Calculated properties

[r2SCAN+D3] Rb2Cu2TiS4 (space group No. 132): calculated bandgap = 1.83 eV [experiment: band gap = 2.19 eV (optical absorption)]